- InP, doped with 10^16.8 cm⁻³ Zn, grown at 620 °C with anion share 0.8: HSE (33% exact exchange) defect and phase energies in mass action supersaturation (μ − μ$_{sat}$) -0.156 eV
- LiPt2Al (Fm-3m): DFT-r2SCAN mass density 13.27 g/cc, formation energy with respect to competing phases 18 meV atom⁻¹, cohesive energy 5.13 eV per atom, electronic density of states at the Fermi level N(E$_F$) 0.48 per eV per atom
- BiIO$_6$ (P312, #149): r2SCAN+rVV10 calculated band gap E$_g$ 1.6 eV
- EuAl$_2$Ge$_2$ (P$\bar{3}$m1, #164): DFT-r2SCAN (remark: the magnetic order is undecided) magnetic moment per atom 1.4 Bohr magnetons per atom [experiment: saturation moment per atom 1.4 μB (trigonal CaAl2Si2-type, single crystal, 2 K, isothermal magnetization)]
- In primary knock-on atom in AlAs: PBEsol Born-Oppenheimer dynamics TDE 8.95 eV
- Li-doped CdTe (10^20.7 cm⁻³) grown at 1000 °C with an anion share of 0: our DFT code (r2SCAN) log10 p (cm^-3) 18.31, compensating charge density (log10 of the value in cm⁻³) 20.14, log10 dopant solubility [cm^-3] 21.39, supersaturation (μ − μ$_{sat}$) -0.111 eV
- AgCuI$_2$ (P4/nmm, #129), (001)-oriented surface: HSE06, with the vacuum from r2SCAN+rVV10 IP_HSE06 5.71 eV, depth of the HSE06 conduction band minimum below the vacuum level 3.39 eV
- Cu2O, doped with 10^15 cm⁻³ N, grown at 1100 °C with anion share 0: VASP (PBEsol) acceptor ionisation energy 0.145 eV
- LuOs$_3$B$_2$ (P6/mmm, #191): DFT-r2SCAN mass density 16.18 g/cc, formation energy with respect to competing phases 83 meV atom⁻¹, cohesive energy 7.16 eV per atom, electronic density of states at the Fermi level N(E$_F$) 0.44 per eV per atom
- GdCu$_2$ (Imma, #74), (110)-oriented surface: RPBE dissociative adsorption barrier of gas-phase N$_2$ (RPBE) 1.20 eV, RPBE activation energy for N$_2$* dissociation 1.67 eV, E$_{TS}$ for N$_2$ dissociation in RPBE 1.20 eV, RPBE molecular adsorption energy of N$_2$ -0.47 eV, RPBE dissociative adsorption energy of N$_2$ (adjacent fragments) -0.37 eV
- V$_2$Mo$_2$O$_{11}$ (P$\bar{1}$, #2): r2SCAN+rVV10 formation energy -2.3 eV per atom
- Tm5Pd2Pb (I4/mcm): DFT-r2SCAN volume 25 Å^3/atom
- Hf$_2$CN (P4/mmm, #123): DFT-r2SCAN volume 12 Å^3/atom
- Ce-activated {Ca$_9$Y$_3$}[Al$_8$](Si$_9$Al$_3$)O$_{48}$: ΔSCF with PBEsol emission photon energy 2.461 eV
- Rb$_3$YF$_6$ (P2$_1$/c, #14): DFT-r2SCAN calculated band gap E$_g$ 7.1 eV
- CaPtAl4Si2 (R-3m): a learned potential, on a structure that the potential relaxed and DFT didn't mean atomic volume of the structure optimised with a machine-learned potential and not with DFT 19.33 Å^3/atom, energy of formation ΔE$_f$ from a machine-learned interatomic potential at the geometry optimized with that potential rather than DFT -0.549 eV per atom, MLIP energy above competing phases (MLIP-relaxed structure, no DFT relaxation) 2 meV atom⁻¹
- Cu$_3$I$_2$Cl (Pnma, #62): r2SCAN+rVV10 magnetic moment per atom 0.0 Bohr magnetons per atom
- Sm$_2$O$_2$(SO$_4$) (C2/c, #15): DFT-r2SCAN (remark: 4f moments left out) magnetic moment per atom 0.0 Bohr magnetons per atom
- (CH$_3$)(SiH$_3$)PH adsorbed on a Si–Ge dimer of the Si(100) surface under −1% strain: PySCF (PBE-D3) molecular adsorption energy (positive if bound) 1.53 eV, hydrogen transfer barrier 0.526 eV, binding energy for dissociative chemisorption 2.36 eV, energy of the intact adsorbate relative to the dissociated state 0.825 eV
- CuAcO2 (R-3m): r2SCAN+rVV10 mass density 6.84 g/cc, cohesive energy 5.88 eV per atom
- Ca2(BF4)F3 (C2/m): r2SCAN+rVV10 magnetic moment per atom 0.0 Bohr magnetons per atom
- K2SrO2 (P-3m1): r2SCAN+rVV10 magnetic moment per atom 0.0 Bohr magnetons per atom
- Ni6Sn2GeSi (Pmm2), (001) surface: RPBE DFT-RPBE adsorption energy E$_{ads}$ of Cl -0.92 eV, energy of adsorption of OH (GGA-RPBE) 0.04 eV, Cl adsorption energy minus OH adsorption energy (RPBE) -0.96 eV
- SrBr$_2$ (P$\bar{3}$m1, #164): DFT-r2SCAN formation energy -2.4 eV per atom [experiment: SrBr2 (P4/n): formation enthalpy -716 kJ/mol (298 K)]
- wurtzite LaN (P63mc), (21-30) surface: r2SCAN+rVV10 surface energy 1.0 J m⁻²
- 1T-NbS$_2$, (0001)-oriented surface: DFT-PBE surface energy 0.0 J m⁻²
- surface with NC–Si(CH$_2$)–O–Si–H dimers at a strain of +1.5%: VASP (PBE, half hole) N 1s chemical shift -0.89 eV, Si 2p CLS (left atom) 1.34 eV
- cation-first GaInP$_2$-on-Ga$_4$PAs$_3$ heterojunction at a strain of +2.25%: our DFT code (r2SCAN) (remark: positive if it keeps its carrier in the second material) valence band offset 0.194 eV, ΔE$_{CB}$ 0.185 eV
- ZrTiN$_2$ (R$\bar{3}$m, #166), H interstitial defect (H$_{\mathrm{i}}$): DFT-r2SCAN binding energy for single-H insertion -1.66 eV, effective volume of one added hydrogen atom 2.9 Å³, total magnetic moment of the cell with one extra H atom relative to the pristine cell 0.00 μ_B
- 1H-CaAlSi: DFT-PBE mass density 2.36 g/cc, formation energy with respect to competing phases 2 meV atom⁻¹, cohesive energy 3.69 eV per atom, electronic density of states at the Fermi level N(E$_F$) 0.35 per eV per atom
- Sn impurity in Al$_{40}$Ga$_6$B$_2$N$_{48}$ strained by −1.5%: VASP (PBEsol, Makov-Payne) (+/−) transition level depth 0.299 eV, defect correlation energy U -0.000303 eV, optical ionisation energy 1.53 eV
- Na$_2$MnTeO$_6$ (R3, #146): r2SCAN+U volume 12 Å^3/atom